DFT-PBEsol run on LaMnGe (#129), ε_[001] = -2%, uniaxial finished: average DOS within approximately ±0.2 eV of the Fermi level = 0.863 states/eV per atom, spin polarisation of the electronic states near the Fermi level = -72.41 %, maximum local spin moment = 1.939 μ_B, E_MCA (positive: easy axis, negative: easy plane) = 0.229 meV/atom, MAE density (easy axis if positive) = 1.810 MJ/m³, local orbital moment on the most magnetic species = 0.016 μ_B [expt.: unstrained LaMnGe (P4/nmm): ordered moment = 2.41 μB (for Mn, 280 K, neutron powder diffraction)]
DFT-PBEsol run on PtPd5As (#123), ε_biax = +1.5% in the (001) plane, all other strains zero finished: average DOS within approximately ±0.2 eV of the Fermi level = 0.745 states/eV per atom, ΔE vs. the undeformed cell = 8.659 meV/atom, average in-plane normal stress (+ tensile, − compressive) = 5.810 GPa
MS-PBEl run on Ag2Ge3 (P63/mmc) (remark: doubtful) finished: average DOS within approximately ±0.2 eV of the Fermi level = 0.472 states/eV per atom
r2SCAN+SOC run on SrMoS3 (Pm-3m), at 3 GPa finished: average DOS within approximately ±0.2 eV of the Fermi level = 0.480 states/eV per atom
DFT-HSE06 run on NaTiS2 (#164) finished: average DOS within approximately ±0.2 eV of the Fermi level = 0.492 states/eV per atom, Fermi-surface average of vF = 3.955 10⁵ m/s
WC run on Au2Al3 (#164) finished: average DOS within approximately ±0.2 eV of the Fermi level = 0.280 states/eV per atom
DFT-PBEsol run on Ca3Ag2Ga (#123) finished: average DOS within approximately ±0.2 eV of the Fermi level = 0.609 states/eV per atom, GH = 22.71 GPa, E_VRH = 58.37 GPa, C13 = 35.87 GPa, C44 = 34.25 GPa, ν (Hill average) = 0.285
DFT-PBEsol run on IrNi7 (Fm-3m), +1.5% uniaxial strain along [001] finished: average DOS within approximately ±0.2 eV of the Fermi level = 1.806 states/eV per atom, spin polarisation of the electronic states near the Fermi level = -48.19 %, maximum local spin moment = 0.780 μ_B, ΔE vs. the undeformed cell = 1.343 meV/atom, uniaxial tensile stress (negative in compression) = 2.747 GPa
DFT-r2SCAN run on Si7C (#6), ε_biax = +3% in the (100) plane, all other strains zero finished: average DOS within approximately ±0.2 eV of the Fermi level = 0.048 states/eV per atom, ΔE vs. the undeformed cell = 25.05 meV/atom, average in-plane normal stress (+ tensile, − compressive) = 7.266 GPa
SCAN run on FeRh2Ga3 (#123) finished: average DOS within approximately ±0.2 eV of the Fermi level = 0.267 states/eV per atom
optB88-vdW run on IrNi3Cu4 (Cmm2) finished: average DOS within approximately ±0.2 eV of the Fermi level = 1.180 states/eV per atom, spin polarisation of the electronic states near the Fermi level = -28.55 %, maximum local spin moment = 0.235 μ_B
DFT-PBEsol run on Pb2Hg3SeTe4 (#71) finished: average DOS within approximately ±0.2 eV of the Fermi level = 0.373 states/eV per atom
WC run on La2Ni4PdSi3 (#115) finished: average DOS within approximately ±0.2 eV of the Fermi level = 0.752 states/eV per atom
DFT-HSE06 run on HfTa3Zr4 (#65) finished: average DOS within approximately ±0.2 eV of the Fermi level = 1.085 states/eV per atom
DFT-r2SCAN run on Ti3SiC (#63) finished: average DOS within approximately ±0.2 eV of the Fermi level = 0.586 states/eV per atom, GH = 115.4 GPa, E_VRH = 283.4 GPa, ν (Hill average) = 0.228, longitudinal wave velocity of the polycrystalline aggregate = 8.517 km s⁻¹, vt (polycrystal) = 5.056 km s⁻¹
DFT-r2SCAN run on LiScTaCoCu2Al3 (#6), ε_biax = +1.6% in the (001) plane, all other strains zero finished: average DOS within approximately ±0.2 eV of the Fermi level = 0.660 states/eV per atom, ΔE vs. the undeformed cell = 5.356 meV/atom, average in-plane normal stress (+ tensile, − compressive) = 3.379 GPa